HgSb2 (space group P-3m1, #164) / r²SCAN / volume: 29.8 Å³ per atom
cubic double perovskite Ba2CaMoO6 / r²SCAN+rVV10 / volume: 14.6 Å³ per atom; vs lab value: volume 14.71 Å³/atom (diffraction)
BaNb7O9 (space group P4/mmm, #123) / GGA-PBEsol / volume: 12.7 Å³ per atom; vs lab value: volume 12.86 Å³/atom (diffraction)
LiHfON (space group P4/mmm, #123) / r²SCAN+rVV10 / volume: 10.2 Å³ per atom